Simulation summary

formula & symmetry & system & theory & mean atomic volume [Å^3/atom] & measured \\
\hline
ordered RuGe0.5Si0.5 & P2_1 & - & r2SCAN+rVV10 & 13.6 & - \\
AuBi2 & Fm-3m & - & DFT-PBE & 29.6 & - \\
Ga2NP & P3m1 & - & DFT-PBE & 16.1 & - \\
YGaAl2O6 & R3 & - & DFT-PBE & 10.3 & - \\
CeZrNi4 & F-43m & -3% biaxial strain parallel to (001) & PET-OMat-S (machine-learned potential) & 14.5 & - \\
cubic Laves phase ZrW2 & - & +1.5% biaxial strain parallel to (001) & DFT-PBE & 18.9 & unstrained ZrW2 (Fd-3m): volume = 18.40 Å³/atom (diffraction) \\
InAlO3 & Imma & - & vdW-DF & 10.7 & - \\
10H-zinc sulphide & P6_3mc & +2% biaxial strain parallel to (10-10) & DFT-PBE & 20.7 & unstrained ZnS (10-layer polytype, P63mc): volume = 19.76 Å³/atom (diffraction) \\